Computed values

We ran HSE06 on the (11-20) surface plane of MgCdS₂ (P3m1) (6.2 Å thick film) and found that its computed lowest direct bandgap is 3.553 eV. When the (110) surface plane of zinc-blende AlP (F-43m) (9.7 Å thick film) is calculated with PBE, the computed lowest direct bandgap is 1.305 eV. When bulk AlP (F-43m) is measured, the smallest direct gap is 3.6 eV (298 K, at zone centre). When the (0001) surface of alpha-Ga2O3 (R-3c) (6.8 Å film) is calculated with PBE, the computed lowest direct bandgap is 2.926 eV. In experiments on bulk Ga2O3 (α (corundum), R-3c), the smallest direct gap is 5.3 eV. We ran HSE06@PBE on the (100) surface plane of t-ZrO₂ (10.9 Å thick film) and found that its computed lowest direct bandgap is 5.522 eV. When ZrO2 (tetragonal, P42/nmc) is measured, the smallest direct gap is 5.87 eV (film, nanostructure, 5 nm layers in Al2O3 nanolaminate, Al2O3 absorption subtracted, optical transmission and reflection). We ran HSE06@PBE on a 2D sheet of Sb₄S₅Se (Cm) (2L) and found that its computed lowest direct bandgap is 0.704 eV. We ran HSE06@PBE on WMoSe₄ (Pmma) and found that its computed lowest direct bandgap is 1.504 eV. When WMoSe4 (alloy, P63/mmc) is measured, the smallest direct gap is 1.56 eV (optical absorption at room temperature). When ferroelectric LiTaO₃ is calculated with HSE06, the computed lowest direct bandgap is 5.339 eV. Measurements on it find a smallest direct gap of 4.9 eV (298 K). When a sheet of GeSb2Te4 (R3m) (2 layers) is calculated with HSE06 (remark: doubtful: the gap is so narrow that the bands may be crossed or inverted), the computed lowest direct bandgap is 0.144 eV. We ran HSE06@PBE on In₂GaP₃ (P3m1) and found that its computed lowest direct bandgap is 1.321 eV. When Cd₂ZnTe₃ (Cmc2₁) is calculated with HSE06@PBE, the computed lowest direct bandgap is 1.641 eV. When the (11-20) surface of MgZnO2 (R3m) (8.1 Å film) is calculated with r²SCAN, the computed lowest direct bandgap is 2.305 eV. In the lab, MgZnO2 (alloy, P63mc) shows a band gap of 4.5 eV (film). We ran HSE06@PBE on a sheet of GaSe (P-6m2) (2 layers) and found that its computed lowest direct bandgap is 2.278 eV. Measurements on bulk GaSe (P-6m2) find a smallest direct gap of 2.13 eV (10 K, quoted from Cingolani 1988).